First-principles data

PET-MAD-S 1.6+D3(BJ) (machine-learned potential) run on Zr3SiO8 [P2/m] finished: cell volume per atom = 11.5 Å3/atom
GGA-PBEsol run on orthorhombic Ti2TaVS8 [Cmm2], +1.5% biaxial strain in the (100) plane finished: cell volume per atom = 19.1 Å3/atom
MACE-MPA-0 (machine-learned potential) run on cubic LiMg2Ag [Fm-3m], +0.75% uniaxial strain along [111] finished: cell volume per atom = 18.7 Å3/atom
r²SCAN run on rock-salt InN [Fm-3m] finished: cell volume per atom = 12.6 Å3/atom [expt.: InN (P63mc): volume 15.39 Å³/atom (diffraction)]